When ordered CsSi0.5Ge0.5H3 [Pm, No. 6] is calculated with r²SCAN, the m_e* is 0.68 m_0.
When rhombohedral LaCuO3 (-1.5% equibiaxial strain in (10-10), other strain components zero) is calculated with PET-OMAD-S (machine-learned potential) (remark: without LO-TO splitting), the highest optical phonon frequency at Γ is 577 cm-1.
When Cu3PSe4 [P-43m] is calculated with r²SCAN+SOC, the ΔE_f is -0.17 eV atom⁻¹.
We ran HSE on Ga3Al3P2Sb4 [P3m1] (remark: doubtful: it includes the strain energy of another functional's geometry) and found that its ΔE_f is -0.30 eV atom⁻¹.
When Cd2SiTe4 [I-42m, No. 121] is calculated with GAM, the V/N is 37.9 A^3/atom.
Experiment gives CdSiP2 (I-42d) a thermal conductivity of 13.6 W/(m K) (chalcopyrite, single crystal) and a thermal conductivity of 13.6 W/(m K) (295 K). We ran GGA-PBEsol on cadmium silicon phosphide chalcopyrite and found that its min. optical phonon freq. at Γ (imag. as negative) is 63.46 cm-1, its average κ_L at 300 K is 11.88 W/(m K), its κ_L perpendicular to c at 300 K is 12.26 W/(m K), its κ_ph ∥ c at 300 K is 11.10 W/(m K) and its average lattice thermal conductivity of the isotopically pure crystal at 300 K is 12.23 W/(m K).
We ran HISS on TaTi2Ru [P4/mmm] (on the lattice of ZrTi2Ru) and found that its computed E_gap is 0.00 eV.
When NaErO2 [I4_1/amd, No. 141] is calculated with SevenNet-l3i5 (machine-learned potential), the ΔE_f is -2.84 eV atom⁻¹.